Computed values

## SnPtS4, sheet, +1.2% biaxial strain in its plane
GGA-PBE results
EA: 4.76 eV

## Li2VTaO6 (space group R3, rhombohedral), at the lattice parameters of Li2NbTaO6
GGA-PBE results
mean nearest-neighbor separation: 1.886 Å
mean distance d_avg of the 6 nearest atoms from the V site: 1.954 Å

## ZrSeTe (space group P6_3mc, hexagonal), at the lattice parameters of MoSeTe
rVV10 results
DOS within ~0.2 eV of EF: 0.978 states/eV per atom
stiffness matrix element C11: 11.73 GPa
stiffness matrix element C12: 107.5 GPa
stiffness matrix element C13: 52.99 GPa
stiffness matrix element C33: 121.4 GPa
stiffness matrix element C44: 9.08 GPa

## NiCuSn2 (space group P3m1, trigonal)
GGA-PBEsol results
cell volume per atom: 17.4 A^3/atom

## romarchite (tin monoxide)
r²SCAN results
remark: doubtful: it includes the strain energy of another functional's geometry
formation energy per atom: -1.35 eV/atom
experiment: formation enthalpy = -285.8 kJ/mol, or -1.481 eV/atom (298 K)

## RuRhCo2Al4 (space group Pmm2, orthorhombic), uniaxially strained by +1.5% along [001]
GGA-PBEsol results
DOS within ~0.4 eV of EF: 0.406 states/eV per atom
ΔE vs. the undeformed cell: 2.561 meV/atom
tension-positive uniaxial stress: 4.628 GPa

## Nb5Mo3 (space group R32, rhombohedral)
GGA-PBEsol results
density ρ: 9.170 g/cm³
mean nearest-neighbor separation: 2.632 Å
a: 7.357 Å
lattice constant c: 8.719 Å
mean first-shell distance at the Nb site: 2.950 Å

## ScBi2AlO6 (space group P-6m2, hexagonal)
GGA-PBE results
θD from elastic constants: 356.8 K

## Ga3Sb2P5 (space group R3m, rhombohedral)
PET-OMAD-S (machine-learned potential) results
remark: without LO-TO splitting
top zone-centre optical mode: 384 cm⁻¹

## InSe (indium monoselenide), two-dimensional (2D) nanosheet
RPBE results
EA: 3.69 eV

## TlGaSeTe (space group C2, monoclinic), shear strain of +3.38% between the [100] and [010] directions
PBE0@PBE results
remark: doubtful: the k-points may have missed a band edge, or a crossing of bands
calculated bandgap energy: 1.23 eV

## GaTe, sheet, +2% biaxial strain in its plane
PET-MAD-S 1.6 (machine-learned potential) results
ΔE vs. the undeformed cell: 6.495 meV/atom
avg. in-plane σ2D (tension > 0): 1.377 N/m

## CsLiO (space group P6_3/mmc, hexagonal)
optB88-vdW results
formation energy per atom: -1.57 eV/atom

## CuS (copper(II) sulfide) (space group P4_2/mmc, tetragonal), under biaxial strain of +2% in the (001) plane
PET-MAD-S 1.6 (machine-learned potential) results
cell volume per atom: 18.1 A^3/atom
experiment: unstrained CuS (P63/mmc): volume = 16.97 Å³/atom (diffraction)

## Na2MnGe3O9 (space group P6_3/m, hexagonal)
PBE+U results
cell volume per atom: 13.4 A^3/atom

## Li3Ti8O16 (space group P-4m2, tetragonal), +3% [001] uniaxial strain, lateral dimensions fixed
GFN1-xTB (tight binding) results
DOS within ~0.4 eV of EF: 0.453 states/eV per atom
ΔE vs. the undeformed cell: 3.815 meV/atom
tension-positive uniaxial stress: 4.574 GPa

## Ba2ZrSnO6 (space group P4/mmm, tetragonal), at a pressure of 10 GPa
DFT-LDA results
cell volume per atom: 13.4 A^3/atom

## Ca6PAsCl6 (space group P4/mmm)
PET-OMAD-S (machine-learned potential) results
formation energy per atom: -2.06 eV/atom

## GaBNP (space group P-6m2, hexagonal), under biaxial strain of +1% in the (0001) plane
PET-OMat-S+D3(BJ) (machine-learned potential) results
ΔE vs. the undeformed cell: 5.300 meV/atom
avg. in-plane stress (+ = tension): 5.212 GPa

## Cr2In (space group I4/mmm, tetragonal), shear strain of +3.6% between the [100] and [001] directions
SCAN results
DOS within ~0.2 eV of EF: 0.739 states/eV per atom
average vF: 3.517 10⁵ m/s

## HgCdS2 (space group P4/mmm)
GGA-PBEsol results
density ρ: 7.795 g/cm³
mean nearest-neighbor separation: 2.718 Å
a: 3.843 Å
lattice constant c: 5.439 Å
mean distance d_avg of the 6 nearest atoms from the Cd site: 2.718 Å

## Sn2Si3C4Ge (space group Cm), +1% biaxial strain in the (001) plane
r²SCAN results
remark: doubtful: the k-mesh, or the interpolation on it, may be too coarse
DOS within ~0.2 eV of EF: 0.090 states/eV per atom

## antifluorite rubidium selenide (space group Fm-3m, cubic), under biaxial strain of +1.6% in the (110) plane
GW (G0W0@PBE) results
calculated bandgap energy: 3.19 eV

## CdTiO3 (cadmium titanate) (space group R32, rhombohedral)
SevenNet-l3i5 (machine-learned potential) results
formation energy per atom: -2.19 eV/atom
experiment: CdTiO3 (R-3): formation enthalpy = -1231 kJ/mol (298 K, Barin's thermochemical tables)

## rutile TiO2 (space group P42/mnm)
Buckingham (force field) results
ΔE relative to P42/nmc: -165.6 meV/atom

## ordered Mg0.5Cd0.5S (space group R-3m, rhombohedral), under biaxial strain of -1.5% in the (0001) plane
DFT-LDA results
electron effective mass: 0.27 m0

## ordered In0.5Ga0.5P0.5As0.5 (space group P3m1, trigonal), under biaxial strain of -1.2% in the (0001) plane
GGA-PBEsol results
strain along the (0001) plane normal: 0.570 %

## SrFe2HfO6 (space group R3), +1% biaxial strain in the (0001) plane
GGA-PBE results
magnetic moment: 0.00 μB/atom

## GeSi5C6 (space group Cm)
PET-OMAD-S+D3(BJ) (machine-learned potential) results
formation energy per atom: -0.20 eV/atom

## ordered Sn0.5Ge0.5O2 (space group P2_1/c, monoclinic), +1.6% biaxial strain in (001), no Poisson relaxation
SCAN results
calculated bandgap energy: 1.04 eV

## Al3PAs2 (space group Imm2)
PBEsol+D3(BJ) results
remark: without LO-TO splitting
top zone-centre optical mode: 438 cm⁻¹

## monoclinic aluminum niobate, uniaxially strained by -2.4% along [100]
LAK results
ΔE vs. the undeformed cell: 5.516 meV/atom
tension-positive uniaxial stress: -5.813 GPa